{"formula": "orthorhombic palladium diselenide", "sg": "Pbca", "xc": "r²SCAN", "V/N [A^3/atom]": 23, "experiment": "volume 21.20 Å³/atom (diffraction)"}
{"formula": "zinc-blende copper iodide", "xc": "optB86b-vdW", "stiffness matrix element C33 [GPa]": 54.4, "stiffness matrix element C44 [GPa]": 20.6, "stiffness matrix element C66 [GPa]": 20.6, "experiment": "C44 18.2 GPa (sphalerite)"}
{"formula": "spinel zinc thiochromite", "xc": "PBE+U", "stiffness matrix element C33 [GPa]": 127, "stiffness matrix element C44 [GPa]": 47.6, "stiffness matrix element C66 [GPa]": 47.6}
{"formula": "KI", "sg": "Fm-3m", "xc": "HSE", "zone-centre transverse optical phonon frequency [cm^-1]": 90.6, "experiment": "zone-centre TO phonon 100.9 cm⁻¹"}
{"formula": "orthorhombic alpha-copper thiocyanate", "xc": "PBE+D3", "computed band gap Eg [eV]": 2.3, "experiment": "CuSCN (phase not stated): band gap 3.5 eV"}
{"formula": "2H-SnS2", "sg": "P-3m1", "case": "on the r2SCAN+rVV10 structure", "xc": "G0W0@HSE06", "computed smallest direct band-gap energy Eg,dir [eV]": 3.18, "experiment": "smallest direct gap 2.88 eV (optical measurement)"}
{"formula": "rock-salt calcium sulphide", "sg": "Fm-3m", "xc": "BEEF-vdW", "E_f [eV per atom]": -2.3, "experiment": "formation enthalpy -482 kJ/mol (cubic)"}
{"formula": "strontium metatantalate", "sg": "Pnma", "case": "r2SCAN-optimized structure", "xc": "HSE", "computed band gap Eg [eV]": 4.8, "experiment": "band gap 4.4 eV (orthorhombic)"}